Crystal & Symmetry & Case & Functional & Remark & Highest phonon wavenumber at q = 0 (without LO–TO splitting) [1/cm] & expt. \\
\hline
cubic Y$_2$PdAg & Fm-3m, cubic & - & PET-OMAD-S (machine-learned potential) & without LO-TO splitting & 167 & - \\
B5N3PAs & Imm2 & - & PET-OMat-S (machine-learned potential) & without LO-TO splitting & 976 & - \\
hexagonal perovskite Ba$_5$Ta$_4$O$_{15}$ & - & - & PET-OMat-S (machine-learned potential) & without LO-TO splitting & 831 & - \\
cubic MnCoNiTl & F-43m, cubic & in the unit cell of MnCoNiSn & HSE06 & without LO-TO splitting & 230 & - \\
monoclinic AgZnInS$_3$ & Cm, monoclinic & in the unit cell of AgCdInS$_3$ & PBEsol & without LO-TO splitting & 308 & - \\
trigonal CdHgSeTe & P3m1, trigonal & - & r2SCAN & without LO-TO splitting & 178 & - \\
In7N3Sb4 & R3 & - & PBEsol & without LO-TO splitting & 478 & - \\
β-molybdenum monoboride & Cmcm, orthorhombic & biaxially strained by +3.6% in the (100) plane & MACE-MPA-0 (machine-learned potential) & without LO-TO splitting & 575 & - \\
Zr2AuZn & P4/mmm & - & HSE06 & without LO-TO splitting & 175 & - \\
Ta2VC3 & P4/mmm & - & PBEsol & without LO-TO splitting & 778 & - \\
orthorhombic NH$_4$I & Imm2, orthorhombic & in the unit cell of NH$_4$At & r²SCAN+D3(BJ)-ATM & without LO-TO splitting & 3435 & - \\
orthorhombic Ti$_3$VCN & Imm2, orthorhombic & - & MACE-MPA-0 (machine-learned potential) & without LO-TO splitting & 618 & - \\
chalcopyrite silver gallium diselenide & - & +2.4% axial strain along [110] at fixed cross-section & HSE06 & without LO-TO splitting & 236 & unstrained AgGaSe2 (I-42d): highest zone-centre phonon 254.8 cm⁻¹ (Raman scattering) \\
cubic Pt$_3$Al & - & -2.25% axial strain along [111] at fixed cross-section & HSE06 & without LO-TO splitting & 239 & - \\
orthorhombic Ba$_6$ZrTe$_3$Se$_5$ & Fmm2, orthorhombic & - & r2SCAN & without LO-TO splitting & 170 & - \\
orthorhombic Y$_2$Ni$_2$Si & Immm, orthorhombic & - & PET-OMat-S (machine-learned potential) & without LO-TO splitting & 330 & - \\